Simulation summary

formula, symmetry, case, theory, remark, result, experiment
tetragonal potassium azide, -, -, PBE0, -, electronic contribution to the dielectric constant 2.39, electronic permittivity = 2.3
thallic oxide, Ia-3, on the r2SCAN structure, HISS, -, computed direct gap Eg^dir 0.92 eV, band gap = 1.4 eV (degenerate n-type)
TlAsSe2, P21/c, on the r2SCAN+rVV10 structure, HISS, -, computed bandgap 1.62 eV, -
spinel ZnCr2S4, Fd-3m, -, r2SCAN0, -, second-order elastic constant C33 151 GPa; second-order elastic constant C44 60.4 GPa; second-order elastic constant C66 60.4 GPa, -
Er2CdS4, Fd-3m, on the r2SCAN structure, r2SCAN0, 4f levels left out, computed direct gap Eg^dir 3.07 eV, "optical gap = 1.8 eV (spinel, approximate, optical absorption)"
Na3MoO4Cl, P4/nmm, on the r2SCAN structure, HSE06 hybrid DFT, -, computed bandgap 5.88 eV, -
fcc nickel, -, -, HSEsol, -, a-axis lattice constant 3.461 angstrom, a = 3.524 Å (fcc)
orthorhombic aluminum tungstate, -, -, HSEsol, -, computed direct gap Eg^dir 6.28 eV, -
Ru2MnGe, Fm-3m, -, BLYP, -, μ_spin(Mn) 3.07 μ_B, "ordered moment = 3.8 μB (for Mn, neutron diffraction)"
B2 LaAg, -, -, "BEEF-vdW, with its ensemble's spread", -, ΔHf -0.27 eV atom⁻¹, -
tetragonal gadolinium dicarbide, -, -, vdW-DF3-opt2, -, μ_spin(Gd) 6.81 μ_B, -
alpha-diantimony tetroxide, -, -, r2SCAN+D3, -, ΔHf -1.54 eV atom⁻¹, "formation enthalpy = -907.5 kJ/mol for Sb2O4 (cervantite, 298.15 K)"
A15 Nb3Pb, Pm-3n, -, BLYP, -, a-axis lattice constant 5.452 angstrom, a = 5.27 Å (Cr3Si type)
CsGdHgSe3, Cmcm, -, PBE+D3, -, μ_spin(Gd) 6.88 μ_B, -
neodymium sesquitelluride, Pnma, -, HSE06 hybrid DFT, -, ΔHf -1.74 eV atom⁻¹, Nd2Te3 (phase not stated): formation enthalpy = -190 kcal/mol (298 K)
CeIn3, Pm-3m, -, revTPSS, -, μ_spin(Ce) 0.77 μ_B, "ordered moment = 0.65 μB (AuCu3 type, for Ce)"
inverse Heusler Fe2CoSi, F-43m, -, revPBE, -, μ_spin(Fe) 2.67 μ_B; μ_spin(Co) 1.07 μ_B, -
BaV2O6·H2O, P212121, -, revPBE+D3, -, K0 34 GPa, -
Fe3Al2Si4, Cmcm, -, revTPSS, -, μ_spin(Fe) 0.00 μ_B, -
MnBr2, P-3m1, -, revTPSS, it relaxed far from the starting structure, computed bandgap 2.36 eV, "MnBr2 (P-3m1): band gap = 5.1 eV (film, 2 layers, 1.7 K, scanning tunnelling spectroscopy)"
HoCoO3, Pnma, -, BEEF-vdW, -, ΔHf -2.31 eV atom⁻¹, -
hexagonal perovskite Ba5Ta4O15, -, -, r2SCAN+D3, "of the electrons alone, at long wavelengths", RI 2.10; birefringence Δn 0.110, -
Na2Ti3O7, P21/m, -, BLYP, -, volume 12.8 Å^3/atom, volume = 12.16 Å³/atom (diffraction)
Ru2Ge3, P-4c2, on the r2SCAN structure, PBEsol-1/2, -, computed direct gap Eg^dir 0.88 eV, "band gap = 0.34 eV (high-temperature, thermal gap)"
delta-yttrium(III) sulfide, -, -, LAK, -, ΔHf -2.38 eV atom⁻¹, formation enthalpy = -1180 kJ/mol (298 K)
half-Heusler HoNiSb, -, -, HSEsol, -, volume 20.0 Å^3/atom, volume = 20.74 Å³/atom (diffraction)
dolomite CaMg(CO3)2, R-3, -, r2SCANh, -, volume 10.6 Å^3/atom, volume = 10.69 Å³/atom (diffraction)
trigonal tellurium, P3121, -, BLYP, -, computed bandgap 0.80 eV, band gap = 0.34 eV (crystalline Te)
calcium tantalum oxynitride, Pmc21, on the r2SCAN structure, HLE17, -, computed direct gap Eg^dir 1.78 eV, "CaTaO2N (orthorhombic perovskite, Pnma): band gap = 2.4 eV (powder, diffuse reflectance)"
Pb4(BO3)2(SO4), P21/c, -, B3LYP, -, computed direct gap Eg^dir 4.66 eV, band gap = 4.03 eV (monoclinic)
CsSmCdSe3, Cmcm, -, HSEsol, -, ΔHf -1.56 eV atom⁻¹, -
carbon, Fd-3m, on the r2SCAN structure, QSGW, -, computed direct gap Eg^dir 8.03 eV, "smallest direct gap = 7.4 eV (diamond, 298 K)"